Simulation summary

Calculations on LiTlBi2O6 (No. 146) with r2SCAN yield an energy of formation of -1.13 eV per atom.
Calculations on Sr16Mn8O29 (No. 1) with r2SCAN+U yield an energy of formation of -2.77 eV per atom.
With r2SCAN, we obtain for Cs4YAc3O8 (No. 166) an energy of formation of -2.75 eV per atom.
With r2SCAN, we obtain for RuIr (Pmmn) an energy of formation of -0.03 eV per atom.
Calculations on NiPt (No. 12) with r2SCAN yield an energy of formation of -0.10 eV per atom. When NiPt (P4/mmm) is measured, the formation enthalpy is -19 kJ/mol (298 K, calorimetry).
Calculations on Ti12AuIn3 (No. 123) with r2SCAN yield an energy of formation of -0.21 eV per atom.
Calculations on NaNpMo2O8 (No. 82) with r2SCAN+U yield an energy of formation of -2.45 eV per atom.
Calculations on Ti2VB4 (No. 71) with r2SCAN yield an energy of formation of -0.90 eV per atom.
Calculations on CsRb2PuCl8 (No. 10) with r2SCAN+rVV10 yield an energy of formation of -2.04 eV per atom.
Calculations on Sr2Pt4AgSn3 (No. 115) with r2SCAN yield an energy of formation of -0.75 eV per atom.
With r2SCAN, we obtain for La2Ni3Si (Fmmm) an energy of formation of -0.46 eV per atom.
With r2SCAN, we obtain for Hg2SnF8 (No. 12) an energy of formation of -2.11 eV per atom.